Computed values

MACE-MPA-0 (machine-learned potential) predicts that SnGe3Si6 [R3m] (+1.2% biaxial strain in the (0001) plane) has a mean atomic volume of 23.0 A^3/atom.

GGA-PBEsol predicts that CsSrBiBr6 [P312] (+0.8% biaxial strain in the (11-20) plane) has a mean atomic volume of 44.0 A^3/atom.

Experimentally, ZnWO4 (P2/c) has a volume of 11.03 Å³/atom (diffraction). LDA predicts that sanmartinite (ZnWO4) has a mean atomic volume of 10.6 A^3/atom.

HSE gives Lu3FeSb [Pm-3m] a mean atomic volume of 25.0 A^3/atom.